trigonal NaSrAlF6 (P312)
functional: PET-MAD-S 1.6 (machine-learned potential)
shear modulus (Hill average): 27.71 GPa
Young's modulus (Hill average): 72.38 GPa
elastic constant C11: 102.0 GPa
elastic constant C12: 53.03 GPa
elastic constant C13: 44.94 GPa
elastic constant C33: 77.83 GPa

orthorhombic Ti7Cr (Cmmm)
functional: SevenNet-0 (machine-learned potential)
shear modulus (Hill average): 13.87 GPa
Young's modulus (Hill average): 39.90 GPa
Poisson's ratio (Hill average): 0.438
longitudinal speed of sound in a polycrystal: 5.066 km/s
transverse speed of sound in a polycrystal: 1.683 km/s
elastic Debye temperature: 224.4 K

monoclinic Sr2CaSnTe4 (P2/m)
functional: PET-MAD-S 1.6 (machine-learned potential)
shear modulus (Hill average): 23.95 GPa
Young's modulus (Hill average): 59.43 GPa
Poisson's ratio (Hill average): 0.241
longitudinal speed of sound in a polycrystal: 3.736 km/s
transverse speed of sound in a polycrystal: 2.184 km/s
elastic Debye temperature: 220.6 K

Ga3AlP2Sb2 (Cmm2)
functional: PBEsol
shear modulus (Hill average): 37.96 GPa
Young's modulus (Hill average): 95.44 GPa
Poisson's ratio (Hill average): 0.257
Vickers hardness (empirical estimate): 5.732 GPa
longitudinal speed of sound in a polycrystal: 4.998 km/s

cubic LiTl (Pm-3m)
functional: PET-OMAD-S (machine-learned potential)
shear modulus (Hill average): 16.32 GPa
Young's modulus (Hill average): 41.80 GPa
elastic constant C11: 44.15 GPa
elastic constant C12: 25.54 GPa
elastic constant C44: 23.77 GPa
Poisson's ratio (Hill average): 0.281

trigonal In2Al4P3Sb3 (P3m1)
functional: PET-OMAD-S (machine-learned potential)
shear modulus (Hill average): 28.24 GPa
Young's modulus (Hill average): 72.98 GPa
elastic constant C11: 101.9 GPa
elastic constant C12: 38.76 GPa
elastic constant C13: 33.95 GPa
elastic constant C33: 110.2 GPa

orthorhombic TaW3N4 (Amm2)
functional: PET-OMAD-S (machine-learned potential)
shear modulus (Hill average): 142.4 GPa
Young's modulus (Hill average): 376.3 GPa
Poisson's ratio (Hill average): 0.322
longitudinal speed of sound in a polycrystal: 5.822 km/s
transverse speed of sound in a polycrystal: 2.986 km/s
elastic Debye temperature: 458.4 K

tetragonal ordered HgS0.5Se0.5 (I-42d)
functional: Stillinger-Weber (force field)
shear modulus (Hill average): 21.31 GPa
Young's modulus (Hill average): 57.10 GPa
elastic constant C11: 80.65 GPa
elastic constant C12: 48.62 GPa
elastic constant C13: 48.75 GPa
elastic constant C33: 80.75 GPa

YVO4 (I41/amd)
functional: PBEsol
shear modulus (Hill average): 50.70 GPa
Young's modulus (Hill average): 135.5 GPa
elastic constant C11: 248.2 GPa
elastic constant C12: 50.72 GPa
elastic constant C13: 87.29 GPa
elastic constant C33: 316.2 GPa
measured: Young's modulus = 133 GPa, C11 = 244.5 GPa (zircon, 300 K, ultrasonic), C12 = 48.9 GPa, C13 = 81.2 GPa, C33 = 313.7 GPa (zircon, 300 K, ultrasonic)

cubic CsKS (F-43m)
functional: PET-OMat-S+D3(BJ) (machine-learned potential)
shear modulus (Hill average): 5.38 GPa
Young's modulus (Hill average): 14.67 GPa
elastic constant C11: 30.71 GPa
elastic constant C12: 11.64 GPa
elastic constant C44: 3.59 GPa
Poisson's ratio (Hill average): 0.364

tetragonal AuZn2AlTe4 (I-42m)
functional: PET-OMat-S (machine-learned potential)
shear modulus (Hill average): 19.40 GPa
Young's modulus (Hill average): 50.84 GPa
elastic constant C11: 61.62 GPa
elastic constant C12: 36.79 GPa
elastic constant C13: 36.60 GPa
elastic constant C33: 59.07 GPa

zincblende cadmium selenide (F-43m)
functional: r2SCAN
shear modulus (Hill average): 15.18 GPa
Young's modulus (Hill average): 41.52 GPa
elastic constant C11: 63.28 GPa
elastic constant C12: 46.50 GPa
elastic constant C44: 22.57 GPa
highest zone-centre vibration of the computed cell: 180.5 cm⁻¹
measured: CdSe (F-43m): Young's modulus = 53 GPa (film, on GaSb (211)B substrate, nanoindentation); CdSe (P63mc): shear modulus = 15.3 GPa

trigonal RbCdIrCl6 (P312)
functional: HISS
shear modulus (Hill average): 8.19 GPa
Young's modulus (Hill average): 21.47 GPa
elastic constant C11: 41.95 GPa
elastic constant C12: 20.61 GPa
elastic constant C13: 11.10 GPa
elastic constant C33: 19.29 GPa

hexagonal Mg4IrPdIn2 (P-6m2)
functional: MACE-MPA-0 (machine-learned potential)
shear modulus (Hill average): 25.56 GPa
Young's modulus (Hill average): 68.52 GPa
elastic constant C11: 120.0 GPa
elastic constant C12: 85.40 GPa
elastic constant C13: 28.48 GPa
elastic constant C33: 126.7 GPa

Pt4AuCu (P4/mmm)
functional: EAM (force field)
shear modulus (Hill average): 47.94 GPa
Young's modulus (Hill average): 133.8 GPa
elastic constant C11: 336.1 GPa
elastic constant C12: 177.5 GPa
elastic constant C13: 191.5 GPa
elastic constant C33: 205.8 GPa

trigonal NbW3MoC5 (P3m1)
functional: PET-OMat-S (machine-learned potential)
shear modulus (Hill average): 227.3 GPa
Young's modulus (Hill average): 559.3 GPa
elastic constant C11: 625.0 GPa
elastic constant C12: 193.8 GPa
elastic constant C13: 163.3 GPa
elastic constant C33: 840.8 GPa

orthorhombic Hg7S3Te4 (Imm2)
functional: PBEsol
shear modulus (Hill average): 14.56 GPa
Young's modulus (Hill average): 39.55 GPa
Poisson's ratio (Hill average): 0.358
longitudinal speed of sound in a polycrystal: 2.891 km/s
transverse speed of sound in a polycrystal: 1.358 km/s
elastic Debye temperature: 146.1 K

Hf2PdAg3 (P4mm)
functional: PET-OMAD-S (machine-learned potential)
shear modulus (Hill average): 31.27 GPa
Young's modulus (Hill average): 87.10 GPa
elastic constant C11: 150.8 GPa
elastic constant C12: 149.1 GPa
elastic constant C13: 98.00 GPa
elastic constant C33: 231.1 GPa

tetragonal CsLiTe (P4/nmm)
functional: MACE-MPA-0 (machine-learned potential)
shear modulus (Hill average): 10.85 GPa
Young's modulus (Hill average): 26.61 GPa
elastic constant C11: 35.45 GPa
elastic constant C12: 10.83 GPa
elastic constant C13: 7.68 GPa
elastic constant C33: 25.09 GPa

trigonal SnGeSiO6 (P312)
functional: SevenNet-l3i5 (machine-learned potential)
shear modulus (Hill average): 120.9 GPa
Young's modulus (Hill average): 299.3 GPa
elastic constant C11: 373.8 GPa
elastic constant C12: 121.1 GPa
elastic constant C13: 105.0 GPa
elastic constant C33: 308.2 GPa

CdHgZn2Se4 (I-4)
functional: Stillinger-Weber (force field)
shear modulus (Hill average): 26.23 GPa
Young's modulus (Hill average): 68.58 GPa
highest zone-centre vibration of the computed cell: 315.6 cm⁻¹
energy of mixing from CdZnSe2 and HgZnSe2 in the I-42d structure: 0.081 meV/atom
Poisson's ratio (Hill average): 0.307
longitudinal speed of sound in a polycrystal: 3.884 km/s

tetragonal Rb2LiIrCl6 (I4/m)
functional: PBEsol
shear modulus (Hill average): 9.33 GPa
Young's modulus (Hill average): 25.13 GPa
elastic constant C11: 44.67 GPa
elastic constant C12: 13.93 GPa
elastic constant C13: 24.23 GPa

rhombohedral Ga7P4Sb3 (R3m)
functional: PBEsol
shear modulus (Hill average): 36.94 GPa
Young's modulus (Hill average): 93.26 GPa
elastic constant C11: 116.7 GPa
elastic constant C12: 43.94 GPa
elastic constant C13: 32.45 GPa
elastic constant C33: 138.3 GPa

rhombohedral BaSrPtSi (R3m)
functional: MACE-MPA-0 (machine-learned potential)
shear modulus (Hill average): 9.58 GPa
Young's modulus (Hill average): 24.84 GPa
elastic constant C11: 52.61 GPa
elastic constant C12: 16.06 GPa
elastic constant C13: 8.46 GPa
elastic constant C33: 25.48 GPa

cubic Rb2AgAlI6 (Fm-3m)
functional: PBEsol
shear modulus (Hill average): 9.37 GPa
Young's modulus (Hill average): 24.92 GPa
elastic constant C11: 38.33 GPa
elastic constant C12: 17.53 GPa
elastic constant C44: 8.74 GPa
Poisson's ratio (Hill average): 0.330

rhombohedral GeSi8C (R3m)
functional: PET-OMat-S (machine-learned potential)
shear modulus (Hill average): 56.68 GPa
Young's modulus (Hill average): 140.4 GPa
elastic constant C11: 157.4 GPa
elastic constant C12: 51.19 GPa
elastic constant C13: 46.27 GPa
elastic constant C33: 207.2 GPa

orthorhombic Cd2MgS2Te (Imm2)
functional: PET-OMat-S+D3(BJ) (machine-learned potential)
shear modulus (Hill average): 13.91 GPa
Young's modulus (Hill average): 38.24 GPa
Poisson's ratio (Hill average): 0.374
longitudinal speed of sound in a polycrystal: 3.932 km/s
transverse speed of sound in a polycrystal: 1.761 km/s
elastic Debye temperature: 196.7 K

monoclinic GaSeBr (P21/m)
functional: SevenNet-0+D3(BJ) (machine-learned potential)
remark: doubtful: it relaxed to a cell whose proportions differ from the given one's by over 8%
shear modulus (Hill average): 8.24 GPa
Young's modulus (Hill average): 20.86 GPa
Poisson's ratio (Hill average): 0.266

monoclinic K2HSBr (P21/m)
functional: PET-MAD-S 1.6 (machine-learned potential)
shear modulus (Hill average): 8.41 GPa
Young's modulus (Hill average): 21.42 GPa
Poisson's ratio (Hill average): 0.273
longitudinal speed of sound in a polycrystal: 3.468 km/s
transverse speed of sound in a polycrystal: 1.937 km/s
elastic Debye temperature: 210.6 K

Mg6In2N (Fm-3m)
functional: PET-OMAD-S (machine-learned potential)
shear modulus (Hill average): 24.97 GPa
Young's modulus (Hill average): 64.21 GPa
elastic constant C11: 74.44 GPa
elastic constant C12: 37.73 GPa
elastic constant C44: 30.69 GPa
Poisson's ratio (Hill average): 0.286

rhombohedral ordered PbS0.6Se0.4 (R-3m)
functional: PBEsol
shear modulus (Hill average): 31.75 GPa
Young's modulus (Hill average): 80.41 GPa
elastic constant C11: 97.73 GPa
elastic constant C12: 29.72 GPa
elastic constant C13: 44.69 GPa

Cs3KSe2 (P-4m2)
functional: PET-OMAD-S (machine-learned potential)
shear modulus (Hill average): 5.25 GPa
Young's modulus (Hill average): 14.11 GPa
elastic constant C11: 20.93 GPa
elastic constant C12: 13.85 GPa
elastic constant C13: 10.37 GPa
elastic constant C33: 23.94 GPa